{"formula": "cubic Co1 Fe2 Ge1", "sg": "F-43m, cubic", "observed": "saturation moment per atom 1.25 μB (polycrystal, 5 K, SQUID magnetometry at 5 T)", "xc": "r2SCAN+rVV10", "net magnetization [μB per atom]": 1.4}
{"formula": "orthorhombic Au4 Ga3 La2 Si1", "sg": "C222, orthorhombic", "case": "In_Au (site 1 of 3), substitution level 1/12", "xc": "r2SCAN+D4+SOC", "remark": "doubtful: it includes the strain energy of another functional's geometry", "ΔE_sub [eV]": 0.3}
{"formula": "monoclinic Cu1 Ga1 V2", "sg": "P2₁/m, monoclinic", "case": "(010)-oriented surface, 9.4 Å thick film", "xc": "PET-OMat-S (machine-learned potential)", "surface energy σ [J m-2]": 1.9}
{"formula": "tetragonal Co1 Ir5 Rh4", "sg": "P4/mmm, tetragonal", "case": "(110)-oriented surface, 7.6 Å thick film", "xc": "r²SCAN", "remark": "doubtful", "vacuum work function [eV]": 5.3}
{"formula": "Pd4 Si4 Sr1", "case": "slab model of the (100) surface, thickness: approx. 8 Å, indexing: ordered cell, substitution: Ni for outermost Pd", "xc": "GGA-PBEsol", "mean NN distance [Å]": 2.374, "thickness d from the bottommost to the topmost atom [Å]": 6.931, "substituent–host NN distance in the slab [Å]": 2.197}
{"formula": "tetragonal Al1 In2 Zr1", "sg": "I4/mmm, tetragonal", "case": "(100)-oriented surface, 4.1 Å thick film", "xc": "r²SCAN", "surface energy σ [J m-2]": 1.3}
{"formula": "rhombohedral Lu1 Na1 O2", "sg": "R-3m, rhombohedral", "case": "(10-10)-oriented surface, 3.8 Å thick film", "xc": "GGA-PBEsol", "E_vac − E_CBM [eV]": 2.9}
{"formula": "trigonal Pt1 S6 Se2 Sn3", "sg": "P3m1, trigonal", "case": "Sb_Se (next to 3 Pt), substitution level 1/6", "xc": "ωB97X", "remark": "doubtful: the run may have ended in a false, metastable or unconverged electronic or spin state", "total magnetization of the cell [μ_B]": 0.500, "largest atomic spin magnetic moment [μ_B]": 0.079}
{"formula": "trigonal Cl5 Fr4 I1 K2", "sg": "P-3m1, trigonal", "xc": "PET-MAD-S 1.6 (machine-learned potential)", "elastic Debye temperature θD [K]": 110.3}
{"formula": "monoclinic Hg8 S3 Se1 Te4", "sg": "C2, monoclinic", "xc": "MACE-MPA-0 (machine-learned potential)", "V/N [Å³/atom]": 32}
{"formula": "TaRuCoZn", "sg": "F-43m", "case": "(110) surface, 8.5 Å film", "xc": "r²SCAN", "DOS within ~0.2 eV of EF [states/eV per atom]": 0.619}
{"formula": "monoclinic Cr3 V4", "sg": "Cm, monoclinic", "xc": "GGA-PBEsol", "K0 [GPa]": 231}